First-principles data

Task: estimate the PBEsol result for Cu2ZnO4 (Fd-3m).
Answer: atomic volume 10.2 Å³/atom

Q: What does MACE-MPA-0 (machine-learned potential) give for Sc2Co2Si (C2/c)?
A: The atomic volume is 15.1 Å³/atom.

Task: estimate the r2SCAN result for FrCuO2 (Cmcm).
Answer: atomic volume 23.0 Å³/atom

Task: estimate the r2SCAN+SOC result for CoPt2Al4 (R-3m).
Answer: atomic volume 14.5 Å³/atom

Task: estimate the PBEsol result for PtAg3 (I4/mmm).
Answer: atomic volume 16.1 Å³/atom

Q: What does r2SCAN give for Au3Sn3Bi2Sb (P1)?
A: The atomic volume is 26.5 Å³/atom.

Q: What does r2SCAN give for Sn3SiGe (R3m)?
A: The atomic volume is 29.4 Å³/atom.

Task: estimate the PBEsol result for body-centered cubic lithium metal.
Answer: atomic volume 20.5 Å³/atom
Experiment gives it a volume of 21.63 Å³/atom (293 K, diffraction).

Task: estimate the HSE06 result for Sr2Sb2O2Te3 (C2/m).
Answer: atomic volume 27.5 Å³/atom

Q: What does r2SCAN give for Pt2Cu (R-3m)?
A: The atomic volume is 14.2 Å³/atom.

Q: What does r2SCAN give for InGa4P4As (Cm)?
A: The atomic volume is 21.7 Å³/atom.

Task: estimate the r2SCAN result for CaSb (P63/mmc).
Answer: atomic volume 32.6 Å³/atom

Q: What does HSE06 give for Ti2N2S (Cmc21)?
A: The atomic volume is 18.0 Å³/atom.

Task: estimate the r2SCAN result for Cd2P3I (C2/c).
Answer: atomic volume 24.2 Å³/atom
Experiment gives Cd2P3I (Cc) a volume of 23.74 Å³/atom (diffraction).

Task: estimate the rev-vdW-DF2 result for Sn2As2STe4 (C2/m).
Answer: atomic volume 28.2 Å³/atom

Task: estimate the PBEsol result for TiCo2Al2 (R3m).
Answer: atomic volume 13.0 Å³/atom

Task: estimate the SevenNet-l3i5 (machine-learned potential) result for Cd2Sn2S3Te (P4mm).
Answer: atomic volume 25.5 Å³/atom

Task: estimate the PBE0-1/3 result for Cu2In2Se3S (C2).
Answer: atomic volume 23.8 Å³/atom

Q: What does HSE06 give for Na2ScSbS4 (P2/m)?
A: The atomic volume is 21.5 Å³/atom.

Q: What does PBEsol give for In5P3S3 (Pmm2)?
A: The atomic volume is 26.2 Å³/atom.

Task: estimate the r2SCAN result for Hg8S6TeSe (Cm).
Answer: atomic volume 27.5 Å³/atom

Task: estimate the rVV10 result for Hf3S5Te (P31m).
Answer: atomic volume 24.8 Å³/atom

Q: What does PBEsol give for Zr4Ti4Cu3Ag (Cm)?
A: The atomic volume is 17.2 Å³/atom.

Task: estimate the LDA result for Ca2MnO3 (Immm).
Answer: atomic volume 12.1 Å³/atom

Q: What does r2SCAN+D3(BJ) give for PtNiS4 (P2/m)?
A: The atomic volume is 17.0 Å³/atom.

Q: What does PBEsol give for Ba2LaO3 (Immm)?
A: The atomic volume is 19.1 Å³/atom.

Q: What does PBEsol give for A15 Nb3Ga (Pm-3n)?
A: The atomic volume is 16.8 Å³/atom.
When it is measured, the volume is 17.21 Å³/atom (diffraction).

Q: What does r2SCAN+rVV10 give for RhCoP (P4/nmm)?
A: The atomic volume is 11.7 Å³/atom.

Q: What does r2SCAN give for IrPdCuGa (F-43m)?
A: The atomic volume is 13.5 Å³/atom.

Q: What does PET-OMat-S+D3(BJ) (machine-learned potential) give for As2SeSBr2 (Pm)?
A: The atomic volume is 25.7 Å³/atom.

Task: estimate the r2SCAN result for RbNaS (P4/nmm).
Answer: atomic volume 27.7 Å³/atom
When it is measured, the volume is 27.78 Å³/atom (diffraction).

Task: estimate the r2SCAN result for KCo2Se2 (I4/mmm) (remark: doubtful: it relaxed to a cell whose proportions differ from the given one's by over 8%).
Answer: atomic volume 20.8 Å³/atom